Computed values

Compound & Space group & experimental value & Theory & Volume [Å^3/atom] \\
\hline
Sm3Ga5SiO14 & P3 & - & r2SCAN meta-GGA & 12.1 \\
LiCu2As2 & I4/mmm & - & r2SCAN meta-GGA & 16.5 \\
ScNiSi & Pnma & volume = 14.81 Å³/atom (diffraction) & r2SCAN meta-GGA & 14.7 \\
Lu2CuAuSe4 & P3m1 & - & HSE06 hybrid DFT & 24.0 \\
Mg2P2Se6 & R-3 & volume = 23.91 Å³/atom (diffraction) & r2SCAN meta-GGA & 25.1 \\
YScO3 & Pnma & - & r2SCAN meta-GGA & 12.2 \\
PaIrGa2 & Cmcm & - & GGA-PBEsol & 17.7 \\
Tl2CO3 & C2/m & - & HSE06 hybrid DFT & 20.9 \\
FrRbO & F-43m & - & r²SCANh & 29.5 \\
GdCo4B4 & P42/nmc & - & r2SCAN meta-GGA & 9.7 \\
Mg2HgF6 & P-31m & - & r2SCAN meta-GGA & 12.7 \\
MgGa2Te2 & R-3m & - & rev-vdW-DF2 & 28.8 \\